Simulation summary

We ran r²SCAN on W$_{3}$Ru [No. 71] and found that its frequency of the lowest Γ-point optical mode (negative values denote imaginary frequencies) is 99.02 cm^-1. We ran PET-OMat-S (machine-learned potential) on CaMgAg [No. 107] and found that its heat of formation is -0.22 eV/atom. When Ga$_{3}$Al$_{2}$BP$_{6}$ [No. 156] is calculated with PET-OMat-S (machine-learned potential), the shear modulus (VRH average) is 50.91 GPa, the Young's modulus E in the Hill approximation is 127.3 GPa, the single-crystal elastic constant C11 is 153.8 GPa, the single-crystal elastic constant C12 is 51.43 GPa, the single-crystal elastic constant C13 is 41.89 GPa and the single-crystal elastic constant C33 is 187.9 GPa. When LaAuGa$_{6}$ [No. 123] is calculated with PET-OMat-S (machine-learned potential) (remark: without LO-TO splitting), the ω$_{max}$(Γ) is 241 cm^-1. When V$_{4}$ZnAlC$_{2}$ [No. 187] is calculated with PET-OMat-S (machine-learned potential), the frequency of the lowest Γ-point optical mode (negative values denote imaginary frequencies) is 94.25 cm^-1. When c-TiS$_{2}$ is calculated with r2SCAN+rVV10, the atomic volume is 19.3 Å³ per atom. Measurements on TiS2 (C2/m) find a volume of 39.12 Å³/atom (diffraction). When Ti2Au3 [P4/nmm] is calculated with HSE06, the magnetization M is 0.15 μB/atom. We ran PET-OMat-S (machine-learned potential) on CoPt$_{3}$ [No. 12] ((001) in-plane biaxial strain of +3.6%, no out-of-plane cell relaxation) (remark: without LO-TO splitting) and found that its ω$_{max}$(Γ) is 164 cm^-1.